DFT results

r2SCAN run on Ti3Ag2Al (P4/mmm) finished: volume = 16.7 Å³ per atom
PBEsol run on Li4YLu3Pt4Ge4 (P-43m) finished: volume = 16.3 Å³ per atom
r2SCAN run on K2ZrCl4Br2 (I4/m) finished: volume = 30.0 Å³ per atom
r²SCAN+D3(BJ) run on Sb4S3Te3 (P2/m) finished: volume = 28.5 Å³ per atom
TM run on BaTaSbO6 (P312) finished: volume = 15.8 Å³ per atom
r2SCAN run on Cu2Sn3 (P6_3/mmc) finished: volume = 20.7 Å³ per atom
PBEsol run on CsRbHg3Sn2S8 (P1) finished: volume = 28.5 Å³ per atom
PBEsol run on LuSc5Hf2N8 (Immm) finished: volume = 11.4 Å³ per atom
HSE06+D3 run on SiTe (Cmc2_1) finished: volume = 28.9 Å³ per atom
MACE-MPA-0 (machine-learned potential) run on CoS2Cl2 (C2/m) finished: volume = 21.8 Å³ per atom
PBEsol run on RhPtCu4 (P4/mmm) finished: volume = 12.4 Å³ per atom
r²SCAN+rVV10 run on CaFePN (P4/nmm) finished: volume = 13.2 Å³ per atom
PBEsol run on BaZnOS (P3m1) finished: volume = 20.8 Å³ per atom [experimental value: BaZnOS (Cmcm): volume 19.47 Å³/atom (240 K, diffraction)]
r²SCAN+rVV10 run on Cs5CuBi2 (R-3m) finished: volume = 44.9 Å³ per atom
PBEsol run on La3NTeSe (P2_1/m) finished: volume = 29.5 Å³ per atom
PBEsol run on La4CoTe2 (I4/mmm) finished: volume = 29.4 Å³ per atom
SOGGA run on NiPtPd4Tl2 (Cmmm) finished: volume = 15.5 Å³ per atom
MACE-MPA-0 (machine-learned potential) run on SrZn2Al5 (Immm) finished: volume = 19.2 Å³ per atom
PET-OMAD-S (machine-learned potential) run on PbTe (P6_3/mmc) finished: volume = 34.0 Å³ per atom [experimental value: PbTe (Fm-3m): volume 29.18 Å³/atom (diffraction)]
PBEsol run on LiPoO2Br (P2_1/m) finished: volume = 18.5 Å³ per atom
r2SCAN run on MnPt2Al (P4/mmm) (remark: not the ground state) finished: volume = 14.6 Å³ per atom
r2SCAN run on Ga3Al2P2Sb3 (R3m) finished: volume = 25.4 Å³ per atom
MACE-MPA-0 (machine-learned potential) run on BaSr3Au2O (Immm) finished: volume = 31.4 Å³ per atom
SevenNet-l3i5 (machine-learned potential) run on thortveitite (Sc2Si2O7) (C2/m) finished: volume = 11.8 Å³ per atom [experimental value: volume 11.47 Å³/atom (diffraction)]
PBEsol run on Cs2WOCl5 (I4mm) finished: volume = 28.4 Å³ per atom
PBEsol run on MgBe3Te4 (P-43m) finished: volume = 24.7 Å³ per atom
PET-OMat-S (machine-learned potential) run on PtZn8 (I4/mmm) finished: volume = 14.8 Å³ per atom
r2SCAN run on Zn2CdHgAs8 (C222) finished: volume = 23.5 Å³ per atom
MACE-MPA-0 (machine-learned potential) run on U3ReO12 (Im-3m) finished: volume = 17.2 Å³ per atom
PET-OMat-S (machine-learned potential) run on Sc3Rh2 (P-3m1) finished: volume = 19.8 Å³ per atom
r²SCAN+D3(BJ)-ATM run on K2SrZn2S4 (C2/m) finished: volume = 24.9 Å³ per atom
PBEsol run on Cd2Hg4S5Te (P3) finished: volume = 26.7 Å³ per atom